Formula  Space group  Case  Functional  Result  observed
MoN  P63/mmc  +0.5% strain applied along the [0001] axis  MACE-MPA-0 (machine-learned potential)  lowest zone-center optical phonon frequency (negative if imaginary) 103.8 cm-1  -
zircon-type LuVO4  I41/amd  +2.4% strain applied along the [001] axis  vdW-DF-cx  theoretical Eg (direct) 2.863 eV  unstrained LuVO4 (I41/amd): band gap = 3.79 eV (normal-incidence reflectance maximum)
CdHgZn2Se4  P3m1  -  PBEsol  B0 56 GPa  -
Cd4HgSeTe4  Imm2  -  HSE06  V/N 34.1 Å^3/atom  -